First-principles data

[a fit to the RPA's screening (on r2SCAN's bands)] BeGaAsTe [Pmn21]: inverse range of the screening = 1.19 Å⁻¹
[r2SCAN+rVV10] SnNbS2 [P63/mmc]: net magnetic moment = 0.00 μB per atom
[r2SCAN+rVV10] K3Cu5Se5 [C2221], (1 0 0) slab: work function = 3.92 eV
[r2SCAN+rVV10] ZnGa12As2Te13 [Cm]: density = 5.52 g/cm³, energy above competing phases = 24 meV/atom, cohesive energy = 3.14 eV/atom
[Boltzmann equation in r2SCAN] Cu3TaTe4 (copper tantalum telluride) [Fmm2]: share of the lattice thermal conductivity that is tunnelling between modes at 300 K by the Boltzmann equation in r2SCAN = 2.41 %, ratio of the best direction's lattice thermal conductivity to the worst's at 300 K by the Boltzmann equation in r2SCAN = 1.69, lattice thermal conductivity in its worst direction at 300 K by the Boltzmann equation in r2SCAN = 1.62 W/(m K), mean width of the phonons, as a share of their frequency, at 300 K by the Boltzmann equation in r2SCAN = 2.55 %, mean lattice thermal conductivity at 300 K by the Boltzmann equation in r2SCAN = 2.33 W/(m K)
[HSE06+D3] Sn3GeS8 [P-3m1]: net magnetic moment = 0.00 μB per atom
[Boltzmann equation in r2SCAN+U] BiMnSnO5 [Pbam], temperature: 300 (remark: without scattering by spins): mean lattice thermal conductivity in r2SCAN+U at 300 K = 2.72 W/(m K), lattice thermal conductivity in its worst direction at 300 K by the Boltzmann equation in r2SCAN+U = 2.21 W/(m K), ratio of the best direction's lattice thermal conductivity to the worst's at 300 K by the Boltzmann equation in r2SCAN+U = 1.40
[HSE] TmSbTe [P4/nmm] (remark: 4f levels left out): computed band gap = 0.00 eV
[r2SCAN+rVV10] Sn4Se3S [Pm]: shear modulus = 20 GPa, Young's modulus = 50 GPa
[HSE] 2H-barium nickelate [P63/mmc]: computed least direct gap = 3.35 eV, density = 6.15 g/cm³, energy above competing phases = -10 meV/atom
[r²SCAN] KNa3Li2AlAs3 [P-1]: shear modulus = 16 GPa, Young's modulus = 39 GPa
[HSE] AgTa3O8 [Ibam]: net magnetic moment = 0.00 μB per atom
[r2SCAN+rVV10] claudetite (arsenic trioxide): net magnetic moment = 0.00 μB per atom
[r²SCAN] Ca3Lu2Si3O12 [Ia-3d]: density-of-states mass of the electrons = 0.64 mₑ, density-of-states mass of the holes = 1.63 mₑ, electrons' least distance to the next band, among the states near their edge = 0.92 eV, electron mass in the lightest direction = 0.65 mₑ, electron mass in the heaviest direction = 0.65 mₑ, distance from the electrons' edge to the other spin's = 0.00 eV
[r²SCAN] Ca3Sc4O8 [R-3m]: net magnetic moment = 0.00 μB per atom
[r²SCAN] Li2CaAl [Fm-3m]: volume = 21.0 Å³ per atom
[r2SCAN, quasi-harmonic to first order] M-gadolinium niobate: mean linear thermal expansion at 300 K by r2SCAN = 10.6 10⁻⁶/K, mean linear thermal expansion from 300 to 1000 K by r2SCAN = 11.7 10⁻⁶/K, mean Grüneisen parameter at 300 K by r2SCAN = 1.71, thermal pressure coefficient at 300 K by r2SCAN = 4.27 MPa/K
[r2SCAN+rVV10] InSn3As [Pmn21]: density = 5.63 g/cm³, energy above competing phases = 29 meV/atom, cohesive energy = 3.30 eV/atom, states at Fermi level = 0.02 per eV per atom
[Boltzmann equation in r2SCAN] Cs2LiBiO3 [Pnma]: share of the lattice thermal conductivity that is tunnelling between modes at 300 K by the Boltzmann equation in r2SCAN = 29.00 %, ratio of the best direction's lattice thermal conductivity to the worst's at 300 K by the Boltzmann equation in r2SCAN = 3.31, lattice thermal conductivity in its worst direction at 300 K by the Boltzmann equation in r2SCAN = 0.33 W/(m K), mean width of the phonons, as a share of their frequency, at 300 K by the Boltzmann equation in r2SCAN = 7.50 %, mean lattice thermal conductivity in r2SCAN at 300 K = 0.65 W/(m K)
[r²SCAN] Cs4GaAlSb4 [Pnma]: computed band gap = 1.28 eV
[vdW-DF-cx] Re2SeS3 [P-1]: density = 8.09 g/cm³, energy above competing phases = 14 meV/atom
[r²SCAN] Mg2W3O8 [P213]: formation energy = -2.30 eV per atom
[r²SCAN] FeCoPt2 [P4/mmm], (1 1 0) slab: work function = 4.67 eV
[r2SCAN, for the best-conducting or the mean polarisation] NaCuMn4Te6 [Cm], wavelength: 633, thickness: 10 (remark: above a zero of ε1 at 1.26 eV that is too damped to count): energy of the lowest plasmon for the best-conducting or the mean polarisation = 14.26 eV
[the Hubbard-I limit (on PBEsol, with multiplets scaled to measurement)] Nd2O2(SO4) [C2/c]: f ion's valence in the Hubbard-I limit = 3, energy to bring an electron from the filled bands into the f shell, in the Hubbard-I limit = 5.6 eV
[r2SCAN+rVV10] Hf4SbN4Br2 [R-3m]: volume = 17.4 Å³ per atom
[r2SCAN+rVV10] gamma-germanium selenide [P63mc], (10-11) slab: surface energy = 0.42 J/m²
[HSEsol] ZnGaAlSiAs4 [I-4]: formation energy = -0.39 eV per atom
[r2SCAN+rVV10] cuprite (cuprous oxide), (1 1 1) slab: ionization potential = 5.01 eV [expt.: ionisation energy = 5.78 eV ((111) face, 90 K, 6 eV laser photoemission)]
[r²SCAN] Bi4Ti3O12 (bismuth titanate) [R-3]: electronic permittivity by r2SCAN = 7.66
[r2SCAN+U] KPb2MgZnV3O12 [Ibca]: computed band gap = 2.87 eV
[r²SCAN] Nb5Si3 (pentaniobium trisilicide) [I4/mcm]: root-mean-square Fermi velocity = 4.78 10⁵ m/s, plasma frequency along a = 3.63 eV, plasma frequency along b = 3.63 eV, plasma frequency along c = 3.74 eV